Task: estimate the hybrid DFT (HSE06) result for Ruddlesden-Popper Sr2MnO4 (biaxially strained by +2.4% in the (100) plane, cell otherwise fixed) (remark: not the ground state).
Answer: magnetic moment 0.43 μB per atom

Task: estimate the BLYP result for Fe2PtPd [Cmmm].
Answer: magnetic moment 1.65 μB per atom

Q: What does r2SCAN+rVV10 give for AcCuTeO6 [P312] (shear strain of +1.2% between the [11-20] and [0001] directions)?
A: The magnetic moment is 0.22 μB per atom.

Q: What does hybrid DFT (HSE06) give for Heusler HfCo2Ga?
A: The magnetic moment is 0.74 μB per atom.
Experiment gives it a saturation moment per atom of 0.135 μB (at 4.2 or 5 K).

Task: estimate the DFT (r2SCAN) result for CoPt2Sn [P4/mmm] (keeping the RhPt2Sn lattice).
Answer: magnetic moment 0.49 μB per atom

Q: What does HISS give for Mn4SSeTe2 [R3m]?
A: The magnetic moment is 2.50 μB per atom.

Task: estimate the DFT (r2SCAN) result for MnFeNiGa [F-43m] (P = 5 GPa).
Answer: magnetic moment 1.03 μB per atom
In experiments on MnFeNiGa (F-43m) at ambient pressure, the saturation moment per atom is 0.8625 μB (5 K, SQUID magnetometry).

Task: estimate the rev-vdW-DF2 result for V4Se5S3 [Cm].
Answer: magnetic moment 0.26 μB per atom

Q: What does DFT (PBEsol) give for BaCoCu2O4 [P4/mmm]?
A: The magnetic moment is 0.22 μB per atom.

Q: What does DFT (r2SCAN) give for Ti6CN5 [R32]?
A: The magnetic moment is 0.28 μB per atom.

Q: What does SCAN give for Na2Rh [Fm-3m] (P = 1 GPa)?
A: The magnetic moment is 0.33 μB per atom.

Q: What does HSE03 give for MnPdCuGe2 [I-4m2]?
A: The magnetic moment is 0.80 μB per atom.

Q: What does DFT (PBEsol) give for LaPdMnGe2 [I-4m2] (at 20 GPa)?
A: The magnetic moment is 0.63 μB per atom.

Q: What does r2SCAN+SOC give for L12 Ni3Pd?
A: The magnetic moment is 0.67 μB per atom.
Measurements on Ni0.75Pd0.25 (alloy, Fm-3m) find a saturation moment per atom of 0.59 μB.

Q: What does DFT (r2SCAN) give for Ru2CoCu [R-3m] (remark: doubtful)?
A: The magnetic moment is 0.55 μB per atom.

Q: What does hybrid DFT (HSE06) give for CaCdVO4 [Cm]?
A: The magnetic moment is 0.14 μB per atom.